DFT results

crystal & space group & system & method & remark & result & experimental value \\
\hline
Hg2SSe & P-4m2 & - & DFT-PBEsol & doubtful: it includes the strain energy of another functional's geometry & formation energy from the elements -0.21 eV atom⁻¹ & - \\
Hf3S5Te5Zr2 & P3m1, no. 156 & +0.5% equibiaxial strain in (0001) & PBE+D3(BJ) & - & energy relative to the unstrained structure 0.345 meV/atom; mean in-plane stress σ∥ (positive = tensile) 0.581 GPa & - \\
Sc3Ga2Al3N8 & P3m1 & - & DFT-PBEsol & - & cell volume per atom 12.1 Å³/atom & - \\
hexagonal-diamond Ge & P63/mmc & -2.4% biaxial strain in the (10-10) plane & Tersoff (force field) & - & energy relative to the unstrained structure 15.03 meV/atom; mean in-plane stress σ∥ (positive = tensile) -4.595 GPa & - \\
Co3NiSi4 & P2_1, no. 4 & +1.5% equibiaxial strain in (100) & PET-OMat-S (machine-learned potential) & - & energy relative to the unstrained structure 5.326 meV/atom; mean in-plane stress σ∥ (positive = tensile) 5.069 GPa & - \\
GeO6Si2 & C222, no. 21 & -0.8% equibiaxial strain in (001) & HSE06@PBE & - & calculated Eg (direct) 6.640 eV & - \\
Cs2SeBr6 & Fm-3m & -0.5% biaxial strain in the (001) plane & PET-OMat-S (machine-learned potential) & - & cell volume per atom 38.4 Å³/atom & - \\
beta-SeSn & - & [100] axis strained uniaxially by -3% & rev-vdW-DF2 & - & cell volume per atom 26.5 Å³/atom & unstrained SeSn (Fm-3m): volume = 27.27 Å³/atom (diffraction) \\
Al8Cu2PtRu & C2, no. 5 & - & SevenNet-l3i5 (machine-learned potential) & - & lowest Γ-point phonon frequency excluding acoustic modes (imaginary reported as negative) 62.59 cm-1 & - \\
NbMnC & I-4m2 & - & PET-OMat-S (machine-learned potential) & - & Voigt–Reuss–Hill shear modulus 54.44 GPa; Hill Young's modulus EH 143.6 GPa; elastic constant C11 323.5 GPa; elastic constant C12 111.2 GPa; elastic constant C13 72.76 GPa; elastic constant C33 142.2 GPa & - \\
CoFe2 & Fmmm, no. 69 & -3% biaxial strain in (001), no Poisson relaxation & DFT (r2SCAN) & - & density of electronic states g(E) within roughly 0.2 eV on either side of the Fermi level 0.413 states/eV per atom; mean Fermi speed 5.461 10⁵ m/s; spin polarization near the Fermi level -39.52 %; largest local magnetic moment (spin contribution) 2.652 μB & - \\
AgInSTe & P1, no. 1 & - & DFT-PBE & - & cell volume per atom 29.8 Å³/atom & - \\
MoN2Ti & P4/mmm, no. 123 & - & DFT (LDA) & - & Fermi-level density of states 0.542 states/eV per atom; mean Fermi speed 5.743 10⁵ m/s & - \\
Mg2SO & P4/mmm & -1% biaxial strain in the (001) plane & BLYP & - & energy relative to the unstrained structure 1.695 meV/atom; mean in-plane stress σ∥ (positive = tensile) -2.159 GPa & - \\
CoMnO3 & R-3 & - & DFT (LDA) & - & density of electronic states g(E) within roughly 0.2 eV on either side of the Fermi level 0.601 states/eV per atom; largest local magnetic moment (spin contribution) 2.251 μB & - \\
LaO7Si2Y & C2, no. 5 & - & PBE0@PBE & - & calculated Eg (direct) 7.539 eV & - \\